DFT results

Crystal, Symmetry, Case, Method, Remark, ΔE_f [eV/atom], experimental value
H4MnO2Cl2, C2/m, -, PBEsol, not the ground state, -1.08, formation enthalpy = -1.258 eV/atom (298 K)
In2AlAs3, "P3m1, No. 156", -, PET-OMat-S (machine-learned potential), -, -0.29, -
α-quartz GeO2, P3121, -, r2SCAN, doubtful: it includes the strain energy of another functional's geometry, -1.74, "formation enthalpy = -540.1 kJ/mol (quartz form, 298 K)"
BaSrSnTiO6, "F-43m, No. 216", -, SevenNet-0+D3(BJ) (machine-learned potential), -, -2.80, -
YTaMo3W, R3m, -, PBE, -, 0.09, -
AuCuSn2, "Imm2, No. 44", -, PBEsol, -, -0.14, -
Ag3TeS3Cl, "R3m, No. 160", -, AM05, -, -0.11, -
Sc3S2N, "Immm, No. 71", -, MACE-MPA-0 (machine-learned potential), -, -1.83, -
InGa2N3, Cm, -, PBEsol, doubtful: it includes the strain energy of another functional's geometry, -0.32, -
MgMn6SnGe5, "P-6m2, No. 187", -, PET-OMat-S (machine-learned potential), -, -0.14, -
cesium hexafluorostannate (Cs2SnF6), "P-3m1, No. 164", -, PBE, -, -2.76, -
ordered Al1.5Ga0.5O3, "R3, No. 146", -, PBE, -, -2.69, -
kawazulite (Bi2Te2Se), -, -, r2SCAN+D3(BJ), -, -0.34, "formation enthalpy = -101.6 kJ/mol (powder, 298 K, EMF of concentration cells)"
RbMgCl3, P63/mmc, -, LDA, doubtful: it includes the strain energy of another functional's geometry, -2.11, -
Mg3Ru2, "P4_132, No. 213", -, PBE, doubtful: it includes the strain energy of another functional's geometry, -0.12, -
ordered Ba0.5Sr0.5TiO3, "Fm-3m, No. 225", -, PBE, doubtful, -3.12, -
ordered K0.5Na1.5Se, "C2/m, No. 12", -, PBE+D3, doubtful: it includes the strain energy of another functional's geometry, -1.04, -
rock-salt lead selenide, -, -, AM05+SOC, doubtful: it includes the strain energy of another functional's geometry, -0.48, "formation enthalpy = -98.5 kJ/mol (298.15 K, mean of electrochemical cell and calorimetry values)"
Na5InSe4, P21/m, -, PBEsol, -, -0.97, -
TaVCN, "Cm, No. 8", -, PBE, -, -0.64, -
rutile tungsten dioxide, "P4_2/mnm, No. 136", -, PBE, -, -1.83, "WO2 (monoclinic, P21/c): formation enthalpy = -589.5 kJ/mol (298 K)"
ordered Hf1.5Zr0.5Mo0.5W0.5N3, "R3, No. 146", -, PBEsol, -, -1.15, -
CuScSe2, "I-42d, No. 122", -, PBE, doubtful: it includes the strain energy of another functional's geometry, -0.97, -
ScGe2SbSe5, "P3m1, No. 156", -, LDA, doubtful: it includes the strain energy of another functional's geometry, -0.62, -
Sr3AlN3, P63/m, -, PBE+D3(BJ), doubtful: it includes the strain energy of another functional's geometry, -0.87, -
SnSi5C6, "P3m1, No. 156", -, PBE, -, 0.00, -
ordered Al0.375In0.375Ga0.25P0.25As0.75, "Pm, No. 6", -, PET-OMat-S (machine-learned potential), -, -0.35, -
ordered AlAs0.75P0.25, "Cm, No. 8", -, PET-OMat-S (machine-learned potential), -, -0.51, -
ordered Cs0.5Na0.5Au, "P4/mmm, No. 123", -, PBEsol, doubtful: it includes the strain energy of another functional's geometry, -0.14, -
Ga6Te3SeS2, -, 2D sheet, PET-OMat-S (machine-learned potential), -, -0.44, -
Ba2ZrTaO6, "Fm-3m, No. 225", -, MACE-MPA-0 (machine-learned potential), -, -3.19, -
In3Sb2P, "I-4m2, No. 119", -, r2SCAN, -, -0.23, -